Computed values

Q: What does DFT-LDA give for MgZnSeTe (space group R3m)?
A: The density of electronic states g(E) within roughly 0.2 eV on either side of the Fermi level is 0.195 states/eV per atom and the avg. Fermi velocity v_F is 4.653 10⁵ m/s.

Q: What does WC give for NbGa₂ (space group I4/mmm, No. 139) (at a pressure of 9 GPa)?
A: The density of electronic states g(E) within roughly 0.2 eV on either side of the Fermi level is 0.790 states/eV per atom and the avg. Fermi velocity v_F is 4.109 10⁵ m/s.

Task: estimate the PET-OMat-S (machine-learned potential) result for In₃P₂Sb (space group P3m1, No. 156) (remark: without LO-TO splitting).
Answer: top zone-centre optical mode 299 cm⁻¹
Experimentally, In3P2Sb (alloy, F-43m) has a highest zone-centre phonon of 295 cm⁻¹ (film, room-temperature Raman scattering).

Q: What does DFT (PBEsol) give for Sc₂Ga₂Al₃N₇ (space group Cm, No. 8)?
A: The hole effective mass (harmonic mean over directions) is 0.523 m_0.

Task: estimate the MACE-MPA-0 (machine-learned potential) result for VFe5Sn2Ge2 (space group Cm) (remark: without LO-TO splitting).
Answer: top zone-centre optical mode 215 cm⁻¹

Task: estimate the MEAM (force field) result for Mn₂Fe₂CoNi₃ (space group P4mm, No. 99) (at a pressure of 20 GPa).
Answer: mean atomic volume 10.5 A^3/atom

Task: estimate the PET-OMat-S (machine-learned potential) result for YZnIn (space group Imma, No. 74).
Answer: mean atomic volume 22.4 A^3/atom

Task: estimate the PET-OMat-S (machine-learned potential) result for InGaScAlO₆ (space group Cm, No. 8) (under uniaxial strain of -1.5% in the [010] direction).
Answer: E_strained − E_unstrained 1.980 meV/atom and uniaxial stress (+ tensile, − compressive) -3.687 GPa

Q: What does DFT (PBE) give for Sc₃V₃Tl₂C₂ (space group P4̄m2, No. 115) ((110) plane strained biaxially by +0.5%)?
A: The mean atomic volume is 16.3 A^3/atom.

Q: What does r2SCAN meta-GGA give for TaWVP3 (space group Cm)?
A: The avg. NN distance at the V site (6 neighbors) is 2.436 Å.

Q: What does DFT (PBE) give for TiSi₄C₅ (space group I4̄m2, No. 119) (remark: without LO-TO splitting)?
A: The top zone-centre optical mode is 866 cm⁻¹.

Q: What does DFT (PBEsol) give for AgFeF₄ (space group Cmmm, No. 65) (under uniaxial strain of -0.5% in the [100] direction)?
A: The mean atomic volume is 14.1 A^3/atom.

Q: What does PBE+U give for Ba₃VO₅ (space group I4/mcm, No. 140)?
A: The mean atomic volume is 17.9 A^3/atom.

Task: estimate the DFT (PBE) result for KTiS2 (space group R-3m) (-3% biaxial strain in the (11-20) plane).
Answer: density of electronic states g(E) within roughly 0.2 eV on either side of the Fermi level 0.460 states/eV per atom, avg. Fermi velocity v_F 2.082 10⁵ m/s, spin polarization around the Fermi energy 52.07 %, largest local spin magnetic moment μ_spin 0.731 μB, E_strained − E_unstrained 15.97 meV/atom and direction-averaged in-plane stress σ_ip (positive for tension) -4.035 GPa

Q: What does DFT-LDA give for TaTi7Si8 (space group Pmmm)?
A: The mean atomic volume is 14.0 A^3/atom.

Q: What does optB86b-vdW give for NaLiS₂ (space group P6₃/mmc, No. 194)?
A: The computed E_g^dir is 1.427 eV.

Task: estimate the GW (G₀W₀@PBE) result for GaAl2N3 (space group Immm).
Answer: computed E_g^dir 3.986 eV
Measurements on GaAl2N3 (alloy, P63mc) find a band gap of 4.87 eV (film, optical transmittance and reflectance).

Task: estimate the rSCAN result for VSiCSn (space group Pmm2) (remark: not the ground state; doubtful: it includes the strain energy of another functional's geometry).
Answer: formation energy per atom 0.63 eV/atom

Q: What does DFT (PBE) give for rock-salt HfN (space group Fm3̄m, No. 225)?
A: The mean atomic volume is 11.7 A^3/atom.
When it is measured, the volume is 11.53 Å³/atom (diffraction).

Q: What does vdW-DF-cx give for Ti₃W₃Al₂C₄ (space group P3m1, No. 156) (lattice fixed to that of Zr₃W₃Al₂C₄)?
A: The density of electronic states g(E) within roughly 0.4 eV on either side of the Fermi level is 0.467 states/eV per atom.

Q: What does DFT (PBE) give for RbScO₂ (space group P6₃/mmc, No. 194) (-4.5% biaxial strain in (0001), no Poisson relaxation)?
A: The electron effective mass is 0.60 m_0.

Q: What does HSE06@PBE give for Ba2Cd2BiAsF2 (space group P4mm)?
A: The computed E_g^dir is 1.053 eV.

Task: estimate the r2SCAN+D3(BJ) result for GeBr₄ (space group P2₁/c, No. 14) (at a pressure of 1 GPa).
Answer: mean atomic volume 31.1 A^3/atom
In experiments on GeBr4 (P21/c) at ambient pressure, the volume is 34.68 Å³/atom (93 K, diffraction).

Q: What does SCAN give for NbRh (space group Pmma, No. 51) (remark: doubtful: it includes the strain energy of another functional's geometry)?
A: The formation energy per atom is -0.44 eV/atom.